Computed values

DFT-LDA gives hcp Co [P63/mmc] a DOS near EF (about ±0.2 eV) of 0.823 states/eV per atom, a Fermi velocity averaged over the Fermi surface of 3.872 10⁵ m/s, a spin polarization near the Fermi level of -63.11 % and a maximum local spin moment of 1.592 μ_B. In the lab, it shows an ordered moment of 1.71 μB (powder, for Co).

r²SCAN predicts that ThAl [Cmcm, No. 63] has a volume of 26.9 Å^3/atom.

SevenNet-l3i5 (machine-learned potential) gives Zn7S2Se5 [R3m, No. 160] a volume of 22.7 Å^3/atom.

r²SCAN+rVV10 gives SiSSe [P3m1, No. 156] (at the lattice parameters of GeSSe) a CBM effective mass of 0.37 mₑ.

GGA-PBEsol gives GeO2 (germanium oxide) [P6_3/mmc, No. 194] a mass per unit volume of 2.779 g/cm³, a mean distance to the closest neighbouring atom of 1.719 Å, a lattice constant a of 5.614 Å, a c lattice constant of 9.164 Å and a mean distance d_avg of the 4 nearest atoms from the Ge site of 1.719 Å. Measurements on GeO2 (phase not stated) find a density of 4.28 g/cm³.

GGA-PBEsol gives Ba3Bi2O6 [I4/mmm, No. 139] (remark: without LO-TO splitting) a highest Γ-point phonon frequency of 559 cm^-1.

MACE-MPA-0 (machine-learned potential) predicts that HfNb3Ge4 [Pmmn, No. 59] has a volume of 17.4 Å^3/atom.

GGA-PBEsol predicts that Ti2C (dititanium carbide) [R-3m, No. 166] (under biaxial strain of -1.5% in the (10-10) plane) has a DOS near EF (about ±0.2 eV) of 0.579 states/eV per atom, a Fermi velocity averaged over the Fermi surface of 3.051 10⁵ m/s, a total energy per atom referenced to zero strain of 6.659 meV/atom and an average in-plane stress (tensile positive) of -4.703 GPa.

rigid-ion Morse (force field) predicts that ZrTi2O6 [C2, No. 5] (under biaxial strain of +1.5% in the (100) plane) (remark: doubtful) has a total energy per atom referenced to zero strain of 2.430 meV/atom and an average in-plane stress (tensile positive) of 1.196 GPa.

GGA-PBE gives Pb2HfTiO6 [P4mm, No. 99] a volume of 14.0 Å^3/atom.

CHGNet 0.3.0 (machine-learned potential) predicts that Fe2Se3O9 [P6_3/m, No. 176] (uniaxially strained by -1.5% along [0001]) (remark: not the ground state) has a volume of 15.4 Å^3/atom. In the lab, unstrained Fe2Se3O9 (P63/m) shows a volume of 14.04 Å³/atom (293 K, diffraction).

GW (G0W0 from PBE) predicts that ScInN2 [P4/mmm, No. 123] has a theoretical electronic band gap of 0.83 eV.